Relaxed structures from a DFT study of Mo on Al's site in AlSb (F-43m)

They can include metastable forms, forms that only their symmetry keeps from distorting, and reference structures, such as a clean host or a free molecule. Many lattices were held, and may come from another functional.

A supercell with the defect (31 Al, 1 Mo and 32 Sb atoms, charge +1, net moment 2 μB), relaxed in r2SCAN:
64
Lattice="0 12.3673 0 -12.3673 0 0 0 0 12.3673" pbc="T T T"
Mo -12.36 0 0
Al -3.109 3.112 0.033
Al -0.003 6.186 0.001
Al -9.257 9.262 0.034
Al -6.189 12.364 0.002
Sb -4.646 1.539 1.545
Sb -7.725 4.623 1.542
Sb -10.817 7.714 1.548
Sb -4.64 7.729 1.547
Sb -1.545 10.805 1.542
Sb -10.818 1.559 1.557
Sb -1.551 4.656 1.553
Sb -7.725 10.828 1.56
Al -3.106 0.012 3.1
Al -6.178 3.092 3.094
Al -0.037 3.106 3.11
Al -9.271 6.167 3.088
Al -3.097 6.194 3.1
Al -12.334 9.26 3.109
Al -6.188 9.266 3.094
Al -9.261 12.354 3.119
Sb -1.555 1.536 4.646
Sb -7.721 1.556 4.647
Sb -10.817 4.627 4.635
Sb -4.638 4.639 4.638
Sb -7.732 7.714 4.632
Sb -1.546 7.733 4.641
Sb -4.636 10.805 4.634
Sb -10.821 10.825 4.653
Al -0.005 -0.001 6.188
Al -9.271 3.095 6.187
Al -3.099 3.089 6.181
Al -12.365 6.178 6.18
Al -6.186 6.179 6.182
Al -9.272 9.265 6.177
Al -3.093 9.271 6.189
Al -6.178 12.36 6.182
Sb -10.818 1.541 7.718
Sb -4.637 1.546 7.731
Sb -7.73 4.641 7.732
Sb -1.546 4.625 7.723
Sb -10.819 7.728 7.728
Sb -4.638 7.717 7.725
Sb -7.725 10.804 7.722
Sb -1.549 10.823 7.729
Al -9.259 0.012 9.251
Al -12.332 3.108 9.26
Al -6.188 3.089 9.27
Al -9.27 6.192 9.274
Al -3.093 6.17 9.265
Al -6.179 9.266 9.27
Al -0.029 9.255 9.26
Al -3.104 12.349 9.271
Sb -7.724 1.534 10.812
Sb -1.545 1.563 10.825
Sb -4.638 4.628 10.811
Sb -10.818 4.656 10.822
Sb -7.727 7.733 10.822
Sb -1.551 7.711 10.814
Sb -10.814 10.807 10.814
Sb -4.65 10.822 10.821
Al -9.261 3.102 12.332
Al -3.109 9.256 12.334
Al -6.181 6.178 12.364

A supercell with the defect (107 Al, 1 Mo and 108 Sb atoms, charge +1, net moment 2 μB), relaxed in r2SCAN:
216
Lattice="0 18.5509 0 -18.5509 0 0 0 0 18.5509" pbc="T T T"
Al -12.356 -0.001 -0.001
Al -6.195 0.008 0.007
Al -9.277 3.103 0.01
Al -3.112 3.113 0.036
Al -6.184 6.19 0.011
Al 0 6.194 0.001
Al -15.456 9.271 0
Al -9.273 9.275 0.001
Al -3.094 9.274 0.003
Al -12.365 12.364 0.005
Al -15.439 15.44 0.031
Al -9.274 15.456 -0.001
Sb -10.82 1.547 1.548
Sb -13.913 4.637 1.546
Sb -17.005 7.731 1.548
Sb -10.822 7.729 1.546
Sb -13.912 10.818 1.545
Sb -7.728 10.825 1.545
Sb -1.547 10.82 1.546
Sb -17.004 13.894 1.544
Sb -10.82 13.912 1.546
Sb -4.634 13.913 1.544
Sb -7.732 17.004 1.547
Sb -1.532 17.016 1.531
Sb -16.998 1.559 1.561
Sb -4.653 1.554 1.56
Sb -7.734 4.65 1.557
Sb -1.551 4.66 1.554
Sb -4.644 7.741 1.556
Sb -13.899 17.008 1.551
Al -9.275 0 3.093
Al -3.1 0.026 3.104
Al -12.363 3.095 3.09
Al -6.194 3.109 3.108
Al -0.034 3.112 3.115
Al -15.46 6.185 3.09
Al -9.277 6.197 3.102
Al -3.102 6.203 3.107
Al -12.366 9.274 3.092
Al -6.185 9.29 3.101
Al 0.001 9.278 3.092
Al -15.451 12.358 3.098
Al -9.275 12.367 3.092
Al -3.085 12.373 3.09
Al -18.517 15.453 3.099
Al -12.358 15.453 3.099
Al -6.186 15.457 3.086
Al -15.44 18.529 3.116
Sb -7.73 1.545 4.64
Sb -13.914 1.562 4.644
Sb -17.005 4.64 4.641
Sb -10.821 4.639 4.639
Sb -4.643 4.652 4.65
Sb -13.913 7.727 4.637
Sb -7.732 7.746 4.647
Sb -1.549 7.746 4.645
Sb -17.004 10.82 4.638
Sb -10.822 10.822 4.638
Sb -4.636 10.839 4.642
Sb -13.913 13.913 4.639
Sb -7.73 13.915 4.637
Sb -1.544 13.929 4.632
Sb -10.821 17.007 4.639
Sb -4.63 16.995 4.628
Sb -1.553 1.55 4.659
Sb -17.006 17.011 4.657
Al -12.368 -0.001 6.184
Al -6.179 -0.001 6.177
Al -0.004 0.004 6.204
Al -15.467 3.095 6.195
Al -9.274 3.093 6.185
Al -3.102 3.107 6.197
Al -12.367 6.184 6.185
Al -6.189 6.2 6.193
Al -0.008 6.192 6.184
Al -15.458 9.274 6.183
Al -9.279 9.286 6.193
Al -3.094 9.293 6.19
Al -18.545 12.375 6.177
Al -12.366 12.367 6.184
Al -6.187 12.375 6.187
Al -15.453 15.455 6.191
Al -9.275 15.46 6.184
Al -3.088 15.463 6.19
Sb -10.821 1.546 7.729
Sb -4.64 1.544 7.729
Sb -17.01 1.551 7.743
Sb -13.913 4.639 7.731
Sb -7.73 4.64 7.731
Sb -1.551 4.651 7.736
Sb -17.004 7.729 7.729
Sb -10.822 7.729 7.73
Sb -4.641 7.747 7.735
Sb -13.912 10.819 7.728
Sb -7.734 10.835 7.736
Sb -1.542 10.837 7.728
Sb -17.004 13.913 7.73
Sb -10.823 13.915 7.729
Sb -4.637 13.917 7.731
Sb -13.913 17.007 7.731
Sb -7.727 17.005 7.726
Sb -1.55 17.006 7.743
Al -15.458 0 9.277
Al -3.097 0.003 9.28
Al -12.366 3.092 9.275
Al -6.185 3.09 9.273
Al -0.007 3.101 9.279
Al -15.458 6.185 9.276
Al -9.277 6.184 9.275
Al -3.1 6.194 9.278
Al -12.367 9.275 9.275
Al -6.191 9.285 9.279
Al -0.003 9.278 9.271
Al -15.458 12.364 9.273
Al -9.28 12.374 9.281
Al -3.095 12.369 9.276
Al -12.367 15.459 9.275
Al -6.186 15.46 9.275
Al 0.001 15.455 9.277
Al -9.274 18.548 9.273
Sb -13.911 1.544 10.82
Sb -7.729 1.545 10.822
Sb -1.548 1.547 10.821
Sb -17.004 4.639 10.821
Sb -10.821 4.636 10.821
Sb -4.638 4.635 10.82
Sb -13.913 7.729 10.822
Sb -7.731 7.728 10.821
Sb -1.545 7.729 10.82
Sb -17.004 10.819 10.82
Sb -10.822 10.82 10.822
Sb -4.638 10.822 10.823
Sb -13.912 13.909 10.819
Sb -7.73 13.915 10.824
Sb -1.546 13.91 10.821
Sb -17.004 17.001 10.819
Sb -10.821 17.004 10.821
Sb -4.64 17.005 10.822
Al -12.366 -0.001 12.365
Al -15.452 3.096 12.359
Al -9.276 3.09 12.365
Al -3.091 3.091 12.366
Al -18.547 6.185 12.364
Al -12.365 6.183 12.365
Al -6.188 6.177 12.362
Al -15.458 9.275 12.365
Al -9.276 9.273 12.366
Al -3.098 9.266 12.363
Al -12.367 12.365 12.366
Al -6.186 12.366 12.367
Al -0.01 12.356 12.363
Al -3.101 15.449 12.358
Al -15.463 15.45 12.36
Al -9.276 15.46 12.368
Al -6.185 18.546 12.368
Al -0.002 18.547 12.354
Sb -17.003 1.54 13.896
Sb -10.82 1.542 13.912
Sb -4.639 1.55 13.916
Sb -13.912 4.636 13.912
Sb -7.73 4.634 13.913
Sb -1.547 4.636 13.913
Sb -17.004 7.728 13.911
Sb -10.821 7.727 13.913
Sb -4.639 7.714 13.908
Sb -13.912 10.819 13.913
Sb -7.729 10.817 13.912
Sb -1.549 10.806 13.908
Sb -17.002 13.897 13.908
Sb -10.82 13.91 13.912
Sb -4.639 13.91 13.914
Sb -13.911 16.988 13.907
Sb -7.731 17.006 13.916
Sb -1.549 16.999 13.897
Al -15.442 0.013 15.435
Al -18.52 3.107 15.441
Al -3.1 12.349 15.449
Al -0.029 15.431 15.435
Al -3.109 18.52 15.443
Al -9.274 0.003 15.462
Al -12.36 3.095 15.452
Al -6.189 3.09 15.465
Al -15.45 6.191 15.451
Al -9.276 6.182 15.458
Al -3.089 6.182 15.462
Al -12.365 9.274 15.457
Al -6.185 9.265 15.451
Al -0.002 9.267 15.455
Al -15.46 12.356 15.462
Al -9.274 12.363 15.457
Al -12.361 15.455 15.46
Al -6.19 15.453 15.455
Sb -13.901 1.537 16.996
Sb -7.738 1.554 17.015
Sb -1.56 1.56 16.998
Sb -10.821 4.637 17.005
Sb -4.64 4.639 17.006
Sb -17.002 4.653 17.004
Sb -13.911 7.73 17.004
Sb -7.729 7.726 17.004
Sb -1.548 7.729 17.006
Sb -17.005 10.807 17.001
Sb -10.821 10.82 17.004
Sb -4.64 10.806 17
Sb -13.913 13.91 17.002
Sb -7.73 13.91 17.005
Sb -1.55 13.892 16.999
Sb -16.999 16.985 16.993
Sb -10.818 17.002 17.004
Sb -4.654 17.008 17.01
Mo -18.533 0.017 18.532
Al -15.44 3.105 18.52
Al -12.365 6.185 18.546
Al -6.18 12.362 18.542
Al 0.001 12.351 18.545
Al -3.103 15.445 18.521

A supercell with the defect (31 Al, 1 Mo and 32 Sb atoms, charge +1, net moment 2 μB), relaxed in HSE06 with r2SCAN's correction to the forces for the k-mesh:
64
Lattice="0 12.3073 0 -12.3073 0 0 0 0 12.3073" pbc="T T T"
Mo -12.306 0.006 0.004
Al -3.095 3.096 0.028
Al -0.003 6.158 0.002
Al -9.213 9.214 0.029
Al -6.156 12.306 0.001
Sb -4.626 1.537 1.538
Sb -7.694 4.621 1.545
Sb -1.543 4.629 1.541
Sb -10.77 7.684 1.542
Sb -4.62 7.695 1.544
Sb -7.682 10.767 1.545
Sb -1.548 10.765 1.549
Sb -10.759 1.553 1.551
Al -3.094 0.029 3.095
Al -6.156 3.08 3.076
Al -0.031 3.097 3.094
Al -9.227 6.159 3.084
Al -3.088 6.154 3.08
Al -12.282 9.217 3.095
Al -6.153 9.229 3.086
Al -9.213 12.282 3.096
Sb -7.686 1.541 4.616
Sb -1.541 1.541 4.627
Sb -10.761 4.611 4.614
Sb -4.622 4.613 4.617
Sb -7.693 7.696 4.624
Sb -1.542 7.684 4.61
Sb -10.77 10.771 4.628
Sb -4.612 10.764 4.62
Al -9.226 3.075 6.15
Al -6.148 0.002 6.158
Al -0.003 0.002 6.155
Al -3.08 3.085 6.156
Al -12.303 6.154 6.152
Al -6.158 6.15 6.153
Al -9.226 9.237 6.16
Al -3.077 9.22 6.152
Sb -10.771 1.541 7.683
Sb -4.609 1.544 7.697
Sb -7.692 4.608 7.688
Sb -1.543 4.622 7.694
Sb -10.766 7.699 7.693
Sb -4.621 7.687 7.688
Sb -7.693 10.775 7.699
Sb -1.538 10.763 7.682
Al -9.216 0.036 9.219
Al -12.28 3.1 9.213
Al -6.151 3.08 9.229
Al -9.227 6.154 9.219
Al -3.081 6.159 9.228
Al -6.157 9.226 9.226
Al -0.027 9.217 9.22
Al -3.089 12.278 9.216
Sb -7.683 1.545 10.774
Sb -1.545 1.551 10.762
Sb -10.77 4.632 10.768
Sb -4.615 4.618 10.764
Sb -7.697 7.689 10.761
Sb -1.544 7.688 10.774
Sb -10.76 10.766 10.766
Sb -4.628 10.767 10.767
Al -9.215 3.103 12.281
Al -6.155 6.156 12.306
Al -3.097 9.22 12.285

A supercell with the defect (31 Al, 1 Mo and 32 Sb atoms, charge +1, net moment 2 μB), relaxed in PBEsol with r2SCAN's correction to the forces for the k-mesh:
64
Lattice="0 12.3379 0 -12.3379 0 0 0 0 12.3379" pbc="T T T"
Mo -0.002 0.005 0.005
Al -3.095 3.102 0.037
Al -6.173 6.174 0.01
Al -9.24 9.25 0.038
Sb -10.813 1.536 1.529
Sb -4.633 1.528 1.537
Sb -7.714 4.612 1.545
Sb -1.546 4.652 1.548
Sb -10.795 7.696 1.543
Sb -4.628 7.729 1.547
Sb -1.524 10.804 1.522
Sb -7.701 10.807 1.556
Al -3.1 0.01 3.095
Al -6.161 3.081 3.082
Al -0.034 3.098 3.095
Al -9.256 6.153 3.086
Al -3.09 6.188 3.09
Al -12.303 9.245 3.098
Al -6.175 9.253 3.098
Al -9.237 12.335 3.103
Sb -1.549 1.534 4.629
Sb -7.701 1.556 4.638
Sb -10.795 4.612 4.63
Sb -4.627 4.631 4.618
Sb -7.718 7.699 4.624
Sb -1.54 7.721 4.629
Sb -10.791 10.809 4.635
Sb -4.625 10.786 4.638
Al -6.166 0.001 6.181
Al -0.002 0.005 6.167
Al -9.247 3.088 6.178
Al -3.09 3.087 6.159
Al -12.335 6.169 6.172
Al -6.174 6.162 6.163
Al -3.084 9.249 6.182
Al -9.252 9.252 6.161
Sb -10.792 1.535 7.703
Sb -4.628 1.562 7.716
Sb -7.715 4.636 7.718
Sb -1.547 4.615 7.708
Sb -10.798 7.729 7.713
Sb -4.629 7.693 7.706
Sb -7.711 10.78 7.713
Sb -1.544 10.81 7.708
Al -9.242 0.013 9.241
Al -12.305 3.099 9.24
Al -9.253 6.188 9.25
Al -3.091 6.154 9.25
Al -6.165 9.24 9.248
Al -0.03 9.253 9.247
Al -3.094 12.335 9.246
Al -6.174 3.096 9.258
Sb -7.705 1.536 10.791
Sb -1.523 1.544 10.819
Sb -10.795 4.65 10.793
Sb -4.63 4.625 10.806
Sb -7.715 7.72 10.802
Sb -1.55 7.7 10.787
Sb -10.813 10.811 10.82
Sb -4.637 10.8 10.782
Al -9.245 3.096 12.303
Al -0.004 6.176 12.334
Al -3.1 9.246 12.301
Al -6.171 12.333 12.332
